a learned potential, quasi-harmonic to first order, on a structure that the potential relaxed and DFT didn't predicts that MgHfSi in P4/nmm, tetragonal has a linear thermal expansion coefficient α_c at room temperature calculated with a machine learning interatomic potential of 14.9 ×10⁻⁶ K⁻¹.
a learned potential, quasi-harmonic to first order, on a structure that the potential relaxed and DFT didn't predicts that Mg4Ir7Sb6 in Im-3m, cubic has a linear thermal expansion coefficient α_c at room temperature calculated with a machine learning interatomic potential of 9.5 ×10⁻⁶ K⁻¹.
a learned potential, quasi-harmonic to first order, on a structure that the potential relaxed and DFT didn't predicts that NiIn in Pm-3m, cubic has a linear thermal expansion coefficient α_c at room temperature calculated with a machine learning interatomic potential of 16.3 ×10⁻⁶ K⁻¹.
a learned potential, quasi-harmonic to first order, on a structure that the potential relaxed and DFT didn't gives VO in Pmmn, orthorhombic a linear thermal expansion coefficient α_c at room temperature calculated with a machine learning interatomic potential of 3.4 ×10⁻⁶ K⁻¹.
PET-OMAD, quasi-harmonic to first order, on a structure that the potential relaxed and DFT didn't predicts that Sc4MgRh6Ge6 in Im-3m has a linear thermal expansion coefficient α_c at room temperature calculated with a machine learning interatomic potential of 10.8 ×10⁻⁶ K⁻¹.
a learned potential, quasi-harmonic to first order, on a structure that the potential relaxed and DFT didn't predicts that Li2Mg4Hf9N14 in P-3m1 has a linear thermal expansion coefficient α_c at room temperature calculated with a machine learning interatomic potential of 9.6 ×10⁻⁶ K⁻¹.
a learned potential, quasi-harmonic to first order, on a structure that the potential relaxed and DFT didn't predicts that Rh5Zn2SiB2 in P4/mbm, tetragonal has a linear thermal expansion coefficient α_c at room temperature calculated with a machine learning interatomic potential of 8.8 ×10⁻⁶ K⁻¹.
a learned potential, quasi-harmonic to first order, on a structure that the potential relaxed and DFT didn't predicts that NiMnO2 in R-3m, rhombohedral has a linear thermal expansion coefficient α_c at room temperature calculated with a machine learning interatomic potential of 10.8 ×10⁻⁶ K⁻¹.
PET-OMat, quasi-harmonic to first order, on a structure that the potential relaxed and DFT didn't predicts that NiCo2TeO6 in R-3, rhombohedral has a linear thermal expansion coefficient α_c at room temperature calculated with a machine learning interatomic potential of 7.0 ×10⁻⁶ K⁻¹.
a learned potential, quasi-harmonic to first order, on a structure that the potential relaxed and DFT didn't gives CrO(OH) in Pmn21 a linear thermal expansion coefficient α_c at room temperature calculated with a machine learning interatomic potential of 5.5 ×10⁻⁶ K⁻¹. When it is measured, the linear thermal expansion coefficient is 11 10⁻⁶/K (300 to 700 K, synchrotron X-ray diffraction).
a learned potential, quasi-harmonic to first order, on a structure that the potential relaxed and DFT didn't predicts that LaLuCo4 in F-43m has a linear thermal expansion coefficient α_c at room temperature calculated with a machine learning interatomic potential of 14.2 ×10⁻⁶ K⁻¹.
a learned potential, quasi-harmonic to first order, on a structure that the potential relaxed and DFT didn't gives Nd4Cu3Sb4As4 in P-42m a linear thermal expansion coefficient α_c at room temperature calculated with a machine learning interatomic potential of 17.5 ×10⁻⁶ K⁻¹.
a learned potential, quasi-harmonic to first order, on a structure that the potential relaxed and DFT didn't predicts that MgPd6HgB in F-43m, cubic has a linear thermal expansion coefficient α_c at room temperature calculated with a machine learning interatomic potential of 11.0 ×10⁻⁶ K⁻¹.
a learned potential, quasi-harmonic to first order, on a structure that the potential relaxed and DFT didn't gives Zr3Ti2Ir3N in P63/mcm a linear thermal expansion coefficient α_c at room temperature calculated with a machine learning interatomic potential of 8.6 ×10⁻⁶ K⁻¹.
PET-OMat, quasi-harmonic to first order, on a structure that the potential relaxed and DFT didn't predicts that Nd3MgO in Pm-3m has a linear thermal expansion coefficient α_c at room temperature calculated with a machine learning interatomic potential of 12.3 ×10⁻⁶ K⁻¹.
a learned potential, quasi-harmonic to first order, on a structure that the potential relaxed and DFT didn't predicts that Co3Ge7 in Im-3m, cubic has a linear thermal expansion coefficient α_c at room temperature calculated with a machine learning interatomic potential of 13.6 ×10⁻⁶ K⁻¹.